| crystal | space group | system | experiment | method | remark | mean atomic volume [Å^3/atom] |
|---|---|---|---|---|---|---|
| Au2Se | Cmcm | - | - | SevenNet-l3i5 (machine-learned potential) | - | 24.8 |
| Ni2Ag2Cu3Al3 | Cm, no. 8 | - | - | r2SCAN | - | 13.8 |
| Ta2V3W | R-3m, no. 166 | +2% equibiaxial strain in (11-20) | - | PBEsol | - | 15.5 |
| KScTe2 | R-3m, no. 166 | - | - | LDA | - | 30.2 |
| Rb2Li2ZrSe4 | C222, no. 21 | - | - | PBEsol | - | 29.2 |
| In5AlP5Sb | P3m1, no. 156 | under uniaxial strain of -1% in the [1-100] direction | - | PET-OMat-S (machine-learned potential) | - | 26.8 |
| calcite-type FeBO3 | R-3c | - | volume 8.95 Å³/atom (diffraction) | MACE-MPA-0 (machine-learned potential) | - | 9.3 |
| PtCuF4 | Immm, no. 71 | - | - | SevenNet-0 (machine-learned potential) | - | 14.0 |
| VSn2 | Fddd, no. 70 | - | volume 20.24 Å³/atom (diffraction) | SevenNet-l3i5 (machine-learned potential) | - | 20.6 |
| perovskite YScO3 | - | - | - | r2SCAN | - | 12.3 |
| CrIr2Te4 | C2/m, no. 12 | - | - | PET-OMat-S (machine-learned potential) | - | 23.8 |
| ordered Mg0.25Hg0.75Se0.75Te0.25 | P3m1, no. 156 | -3% equibiaxial strain in (11-20) | - | MS0 | - | 29.0 |
| Fe6InSb | P4/mmm, no. 123 | - | - | HSE12 | doubtful | 14.9 |
| ZnP2 | R3m, no. 160 | - | ZnP2 (P41212): volume 19.99 Å³/atom (diffraction) | PET-OMAD-S (machine-learned potential) | - | 15.6 |
| VCo3 | P6_3/mmc, no. 194 | - | VCo3 (P6/mmm): volume 11.21 Å³/atom (diffraction) | r2SCAN | - | 10.5 |
| ordered Cs0.5Rb0.5Ag3Te2 | C2/m, no. 12 | under uniaxial strain of -0.8% in the [001] direction | - | PBEsol | - | 35.6 |
| Sc4RhCo2Hg | R-3m, no. 166 | -1.2% equibiaxial strain in (0001) | - | r2SCAN | doubtful | 17.4 |
| HgCN2 | P2_1/c, no. 14 | at p = 2 GPa | HgCN2 (P21/c) at ambient pressure: volume 15.25 Å³/atom (diffraction) | r²SCAN+rVV10 | - | 14.4 |
| LaSH | P-6m2, no. 187 | at p = 3 GPa | - | LDA | - | 16.7 |
| Au4In | Imma, no. 74 | - | - | HSE03 | - | 18.6 |
| C18H12N2S2 | P-1, no. 2 | at p = 2 GPa | - | r²SCAN+D3(BJ) | - | 9.3 |
| Mg2Zn5S7 | R3m | - | - | r²SCAN+rVV10 | - | 20.2 |
| MoPd2Ag | P4/mmm, no. 123 | at p = 16 GPa | - | PBEsol | - | 14.4 |
| SnPbSeTe | Pmmm | at 2 GPa | - | PET-MAD-S 1.6 (machine-learned potential) | - | 30.0 |
| Ba2Cu2NiO2Se2 | I4/mmm | - | - | PBEsol | - | 17.6 |
| Ta2Mn3Al | Cmmm, no. 65 | - | - | PBEsol | - | 13.3 |
| Hg2InBi5 | Cm, no. 8 | - | - | LDA | doubtful: it relaxed to a cell whose proportions differ from the given one's by over 8% | 27.8 |
| ZrPdGe | P6_3mc, no. 186 | - | - | PBEsol | - | 17.3 |
| Cu2HgSiS2Se2 | Fmm2 | - | - | PET-OMat-S+D3(BJ) (machine-learned potential) | - | 20.5 |
| In4Al3P4As3 | R3m, no. 160 | - | - | PBEsol | - | 24.3 |
| PbSe2 | Pbcn, no. 60 | - | - | PBEsol | - | 29.7 |
| MgSc2GeO6 | R3, no. 146 | - | - | HSE06 | - | 10.6 |